Calculations on In3PtNa3O8 (C2/m) with G0W0 with spin-orbit coupling yield a calculated band gap of 3.7 eV.
With PBE0, we obtain for Ca9Ba17NaO27 (Cm) a calculated band gap of 0.6 eV.
With DFT-HSE06, we obtain for Na2GeS3 (P21/c) a calculated band gap of 3.7 eV.
Calculations on Zn15Ge16BiP32 (I-4) with DFT-r2SCAN yield a calculated band gap of 0.0 eV.
Calculations on Zn2AgTlS4 (I-42m) with DD-RSH-CAM with spin-orbit coupling yield a calculated band gap of 1.8 eV.
With DFT-HSE06, we obtain for GeSi2O6 (C2) a calculated band gap of 6.8 eV.
Calculations on RhTa (P4/mmm) with DFT-r2SCAN yield a calculated band gap of 0.0 eV. Measurements on RhTa (phase not stated) find a band gap of 0 eV (a metal, no gap).
With DFT-HSE06, we obtain for SnMg3Cs2P4 (Ibam) a calculated band gap of 2.2 eV.
Calculations on LuPm15Se8O48 (P1) with DFT-HSE06 (remark: 4f levels left out) yield a calculated band gap of 4.8 eV.
With DFT-r2SCAN, we obtain for Sn16Zn15TcAs24N8 (P1) a calculated band gap of 0.0 eV.
With DFT-HSE06, we obtain for CuHo2Si4O12 (P-1) (remark: 4f levels left out) a calculated band gap of 4.5 eV.
Calculations on Co2Fe7 (P-3m1) with DFT-r2SCAN yield a calculated band gap of 0.0 eV.
Calculations on HgCaO2 (R-3m) with HSEsol yield a calculated band gap of 3.7 eV.
With an optimally tuned hybrid with spin-orbit coupling, we obtain for Ga4CaO7 (C2/c) a calculated band gap of 5.8 eV.
With an optimally tuned hybrid with spin-orbit coupling, we obtain for B2AsP (I-42d) a calculated band gap of 1.9 eV.
Calculations on TcCaO3 (Pnma) with DFT-r2SCAN yield a calculated band gap of 1.4 eV.
With DFT-HSE06, we obtain for In3AsSe6 (P-1) a calculated band gap of 1.4 eV.
With DFT-HSE06, we obtain for clinopyroxene CoSrGe2O6 a calculated band gap of 3.6 eV.
Calculations on Bi4CaO9 (P2/c) with DFT-HSE06 yield a calculated band gap of 2.2 eV.
With DD-r2SCANH with spin-orbit coupling, we obtain for PbCa2O4 (Pbam) a calculated band gap of 3.6 eV. In the lab, PbCa2O4 (Pbam) shows a band gap of 2.94 eV (orthorhombic, powder).
Calculations on CdMg3Se4 (P-43m) with DFT-HSE06 yield a calculated band gap of 3.0 eV.
Calculations on In2Ge2O7 (Fd-3m) with DD-RSH-CAM with spin-orbit coupling yield a calculated band gap of 4.1 eV. As measured, In2Ge2O7 (C2/m) has a band gap of 4.43 eV.
Calculations on HgAg2SiTe4 (I-42m) (start: r²SCAN) with GW (G0W0@r2SCAN) yield a calculated band gap of 0.8 eV.
Calculations on InCu2Te3 (Cc) with r2SCAN+rVV10 yield a calculated band gap of 0.0 eV.